First-principles data

compound	space group	system	theory	result	measured
Sb2Te3	R-3m, rhombohedral	-	PET-OMAD-S+D3(BJ) (machine-learned potential)	volume 30 Å³ per atom	volume 31.97 Å³/atom (302 K, diffraction)
SnSiO4	P2	+1.6% biaxial strain in the (100) plane	hybrid DFT (HSE06)	theoretical smallest direct gap 3.993 eV	-